Simulation summary

tetragonal LuFe2B2C (space group I4/mmm) | DFT (PBEsol) | volumetric mass density: 8.475 g/cm³ | mean nearest-neighbor separation: 1.845 Å | a: 3.382 Å | unit-cell parameter c: 10.97 Å | mean Fe-site bond distance (CN = 4): 2.106 Å
Pt4B3 (space group C2/c) | DFT-LDA | volumetric mass density: 16.75 g/cm³ | a: 6.835 Å | b-axis lattice constant: 5.324 Å | unit-cell parameter c: 8.979 Å | lattice angle β of the conventional cell: 99.46 ° | mean Pt-site bond distance (CN = 5): 2.273 Å
trigonal GaAl2P3 (space group P3m1) | DFT (PBE) | volumetric mass density: 2.874 g/cm³ | mean nearest-neighbor separation: 2.382 Å | a: 3.894 Å | unit-cell parameter c: 9.533 Å | mean P-site bond distance (CN = 4): 2.384 Å
Nd2Ir2O7 (space group Fd-3m), +3% biaxial strain in the (001) plane | DFT (PBE) | volumetric mass density: 8.975 g/cm³ | mean nearest-neighbor separation: 2.110 Å | minimum first-shell distance around Nd: 2.278 Å | d_max from Nd to its first coordination shell: 2.577 Å | lattice strain Δd/d_0 of the (001) planes: -2.925 %
B2 ScRu (space group Pm-3m) | DFT (r2SCAN) | volumetric mass density: 7.404 g/cm³ | mean nearest-neighbor separation: 2.771 Å | a: 3.199 Å | mean Sc-site bond distance (CN = 8): 2.771 Å [experiment: density 7.4 g/cm³ (B2), a = 3.203 Å (diffraction)]
tetragonal Pt2Cu3 (space group I4/mmm) | DFT (PBE) | volumetric mass density: 14.38 g/cm³ | mean nearest-neighbor separation: 2.568 Å | a: 2.760 Å | mean Cu-site bond distance (CN = 12): 2.626 Å
monoclinic ordered Zr0.25Ti0.75Si (space group Pm) | DFT (PBEsol) | volumetric mass density: 4.722 g/cm³ | mean nearest-neighbor separation: 2.498 Å | a: 5.057 Å | b-axis lattice constant: 3.660 Å | unit-cell parameter c: 6.597 Å | lattice angle β of the conventional cell: 90.66 °
cubic BaTiO3 (space group Pm-3m), +1% uniaxial strain along [001] | DFT-LDA | volumetric mass density: 6.243 g/cm³ | mean nearest-neighbor separation: 2.139 Å | minimum first-shell distance around Ba: 2.787 Å | d_max from Ba to its first coordination shell: 2.805 Å | mean strain normal to the load axis: -0.251 % [experiment: unstrained BaTiO3 (cubic perovskite, Pm-3m): density 6 g/cm³ (approximate)]